PBE gives Cu3Pd5 [I4/mmm] a volume per atom of 14.2 Å³/atom.
SevenNet-l3i5 (machine-learned potential) gives Zr3NbO8 [Amm2, No. 38] a volume per atom of 11.6 Å³/atom.
PBE predicts that TaAs (tantalum monoarsenide) [Fm-3m, No. 225] has a volume per atom of 18.2 Å³/atom.
PET-OMAD-S (machine-learned potential) predicts that ZnHgSeTe [Pmm2, No. 25] has a volume per atom of 28.2 Å³/atom.
PBE+D4 predicts that ZnSe (zinc(II) selenide) [P4/nmm, No. 129] has a volume per atom of 21.7 Å³/atom. In the lab, ZnSe (F-43m) shows a volume of 22.76 Å³/atom (diffraction).
PBEsol predicts that HgBa2CdO4 [P4/mmm, No. 123] has a volume per atom of 20.5 Å³/atom.
PBE predicts that LiNi6Si4 [R-3m, No. 166] has a volume per atom of 11.6 Å³/atom.
PBE predicts that LaLuO3 [P3m1] (-1.6% biaxial strain in the (0001) plane) has a volume per atom of 14.5 Å³/atom.